DFT results

Measurements on unstrained V2O5 (Pmmn) find a band gap of 2.2 eV.
Task: estimate the PBEsol0 result for alpha-vanadia (+1.5% (100) biaxial strain).
Answer: computed band gap Eg 4.2 eV

Q: What does GAM give for Ga2STe2 (Cc)?
A: The computed band gap Eg is 1.4 eV.

Task: estimate the DFT (r2SCAN) result for NaScMnCl6 (P312).
Answer: computed band gap Eg 2.9 eV

Q: What does hybrid DFT (HSE06) give for Pb2Sb2O4BrCl (Amm2) (+0.8% uniaxial strain along [001])?
A: The computed band gap Eg is 2.9 eV.

Q: What does hybrid DFT (HSE06) give for Ba2PdCuSb2 (P-6m2)?
A: The computed band gap Eg is 0.0 eV.

Experiment gives Sr2MgWO6 (I4/m) an optical gap of 3.6 eV (onset of absorption, approximate).
Q: What does hybrid DFT (HSE06) give for strontium magnesium tungstate (Sr2MgWO6) (P-1)?
A: The computed band gap Eg is 4.5 eV.

Q: What does r2SCANh give for Ba2Nb2O7 (C2/m) (under 4 GPa)?
A: The computed band gap Eg is 5.2 eV.

When Ni (Fm-3m) is measured, the band gap is 0 eV (a metal, no gap).
Q: What does r2SCAN+rVV10 give for nickel (Ni) (Pm-3n)?
A: The computed band gap Eg is 0.0 eV.